Crystal	Symmetry	System	experiment	Functional	Remark	Result
Zr2Sn3S6Se4	P3m1	-	-	rev-vdW-DF2	-	average volume per atom 24.0 Å³ per atom
Sr2Ag2PSb	P-6m2	-	-	DFT-r2SCAN	-	density of electronic states g(E) within roughly 0.2 eV on either side of the Fermi level 0.014 states/eV per atom
Cs2Ca2PAs	P4mm	using the Cs2Sr2PAs cell parameters	-	DFT-HSE06	-	incompressibility 13 GPa
LaPtGaN	P4/nmm	+2.4% uniaxial strain along [100], other dimensions held	-	PET-OMat-S (machine-learned potential)	-	strain-induced change in total energy 4.619 meV/atom; uniaxial stress (tension positive) 3.391 GPa
PtSn2V2S10	P-3m1	-	-	sX-LDA	-	net magnetic moment μ 0.13 Bohr magnetons per atom
TaP	Cmcm	-	-	v2-sregTM	-	reflectivity at 589 nm 51.49 %; refractive index at 589 nm 3.433; extinction coefficient k at 589 nm 2.942; refractive index at 193 nm 2.172; extinction coefficient k at 193 nm 2.449
Eu2H3Cl	P-3m1	+1.6% isotropic strain within the (0001) plane	-	DFT-HSE06	-	maximum local spin moment 6.716 μB; mean biaxial stress (tension positive) 1.620 GPa
InGaS3	Cmc21	+1.2% biaxial strain in the (010) plane	unstrained InGaS3 (P61): band gap = 2.73 eV (imaging spectroscopic ellipsometry)	r2SCAN+rVV10	-	theoretical Eg (direct) 2.176 eV
Ba2Zn2Sn	C2/c	-	-	DFT-HSE06	-	density of electronic states g(E) within roughly 0.2 eV on either side of the Fermi level 0.506 states/eV per atom
SnI3Br	Pmn2_1	-	-	TM	doubtful	direction-averaged hole mass mh (harmonic mean) 1.314 m0
La3Cu4Ge4	I-43m	-	-	SevenNet-l3i5 (machine-learned potential)	-	average volume per atom 20.0 Å³ per atom
KBaSb	F-43m	-	-	DFT-PBEsol	doubtful	direction-averaged hole mass mh (harmonic mean) 1.048 m0
Zn2MoO4	C2/c	-	-	DFT-r2SCAN	-	theoretical bandgap 0.78 eV
LaMg2Si2	P-3m1	-	-	SevenNet-0 (machine-learned potential)	-	C44 32.00 GPa; Hill-averaged Poisson ratio 0.301; vL (polycrystal) 5.035 km/s; aggregate shear-wave velocity VS 2.684 km/s; Debye temperature from elastic constants 306.3 K
güggenite (MgCu2O3)	-	under +3% shear between [100] and [001]	unstrained MgCu2O3 (Pmmn): band gap = 1.0 eV	SCAN	-	theoretical bandgap 0.00 eV
Ca2Au2AsSb	P3m1	+1% isotropic strain within the (0001) plane	-	DFT-HSE06	-	density of electronic states g(E) within roughly 0.2 eV on either side of the Fermi level 0.035 states/eV per atom